Y7In3N2 (No. 65) by r²SCAN → crystallographic density D_x 5.93 g/cc, decomposition energy (negative if stable) 39 meV/atom, cohesive energy E_c 4.85 eV per atom, density of states at the Fermi level 0.39 per eV per atom
CdInGaGeN4 (No. 7) by r²SCANh → ΔH_f -0.24 eV per atom
La5Y2Ga7O21 (No. 146) by r²SCAN, of the electrons alone, at long wavelengths → refr. index 2.126, birefringence magnitude 0.059
Ni4SiB (No. 11) by r²SCAN → crystallographic density D_x 7.71 g/cc, decomposition energy (negative if stable) 60 meV/atom, cohesive energy E_c 5.27 eV per atom, density of states at the Fermi level 0.32 per eV per atom
Co4SiP3 (No. 6) by r²SCAN → shear modulus 128 GPa, Young's modulus 320 GPa
Sr2La4Bi3O4Te (No. 123) by r²SCAN, for the best-conducting or the mean polarisation → lowest plasmon energy (best-conducting or mean polarization) 1.97 eV
SrGa2O4 (No. 62) by HSE → calculated E_g (direct) 4.68 eV
Li2HgSiTe4 (I-42m), temperature: 300 by Boltzmann equation in PET-MAD, on a structure that the potential relaxed and DFT didn't → MLIP-BTE ⟨κ_lat⟩ at 300 K 2.18 W m-1 K-1, MLIP-BTE lattice thermal conductivity κ_L in the best-conducting direction at 300 K 2.37 W m-1 K-1, smallest eigenvalue of κ_lat (ML potential, phonon BTE, T = 300 K) 1.78 W m-1 K-1, anisotropy factor κ_lat(max)/κ_lat(min) at T = 300 K from the BTE with MLIP force constants 1.33, average isotopically pure lattice thermal conductivity at 300 K (BTE, machine-learning potential) 2.21 W m-1 K-1, MLIP-BTE average phonon linewidth normalized by frequency at 300 K 1.82 %
Li3CaMg2C3P3 (No. 164) by GGA-PBEsol → ΔH_f -0.59 eV per atom
orthorhombic Y2W3O12 (No. 60) by r²SCAN → shear modulus 17 GPa, Young's modulus 44 GPa
LiCu3H4 (No. 62) by HSE → calculated E_g (direct) 1.39 eV, crystallographic density D_x 4.75 g/cc, decomposition energy (negative if stable) 39 meV/atom
YAuTe2 (No. 113), temperature: 600, bands: hse06, carriers: holes, doping: 19 by r²SCAN's bands fitted to HSE06's (with spin-orbit coupling) → SOC-included HSE06 gap of the input bands 0.65 eV
TaPo2Te3 (No. 63) by r²SCAN, intrinsic part, bands filled at 300 K → spin Hall conductivity (r2SCAN) 146 ħ/e S/cm, unconventional spin Hall conductivity (r²SCAN, spin polarisation along the spin flow) 264 ħ/e S/cm
ZrNbN2(10-10) surface (No. 194) by r²SCAN → surface energy per unit area 1.90 J/m^2
MgAgSb (No. 216) by r²SCAN → atomic volume 24.6 Å^3/atom [observed: MgAgSb (I-4c2): volume = 22.27 Å³/atom (diffraction)]
ordered GaGe0.5Si2.5As (No. 166) by GGA-PBEsol → net spin moment 0.00 μ_B/atom
Dy2O3 (No. 164) by r²SCAN → static ε_r 18.7 [observed: Dy2O3 (phase not stated): static permittivity = 14 (gate dielectric)]
HfTa3N4 (P-6m2), (10-10) surface by r²SCAN → surface energy per unit area 2.59 J/m^2
CdI2-type GeS2 by vdW-DF-cx → net spin moment 0.00 μ_B/atom
WRe3C2 (No. 156) by r²SCAN → shear modulus 239 GPa, Young's modulus 598 GPa
K2Ti4O9 (C2/c) by r²SCAN+U → shear modulus 27 GPa, Young's modulus 72 GPa
In3O (No. 164) by r²SCAN → shear modulus 14 GPa, Young's modulus 40 GPa
TlCuO (No. 19) by r²SCAN+U → ΔH_f -0.61 eV per atom
In2GeSe (No. 122) by r²SCAN → r2SCAN electron-phonon coupling constant λ at a doping of 0.1 holes per atom 0.88, Allen–Dynes log-average phonon frequency (0.1 holes/atom, r2SCAN) 7.9 meV, r2SCAN superconducting transition temperature from anisotropic theory with 0.1 holes per atom 5.0 K, r2SCAN superconducting transition temperature at a doping of 0.1 holes per atom 4.8 K
Pr(SH)2Br (No. 11) by r²SCAN (remark: 4f moments left out) → net spin moment 0.00 μ_B/atom
LiCu3 (No. 221) by r²SCAN → bulk modulus 108 GPa
Ca2AlGeO6(11-1) surface (No. 14) by r²SCAN+rVV10 → surface energy per unit area 1.25 J/m^2
Sc2CoGa2Al10 (No. 123) by GGA-PBEsol → shear modulus 58 GPa, Young's modulus 144 GPa
Al2SnTe (No. 122) by HSE → calculated bandgap energy 1.64 eV
Nb2Se (No. 129) by r²SCAN → bulk modulus 64 GPa
HfW2O8 (No. 163) by HSE → calculated E_g (direct) 5.14 eV
Ba3La2Ce3O12 (No. 189) by r²SCAN → atomic volume 17.3 Å^3/atom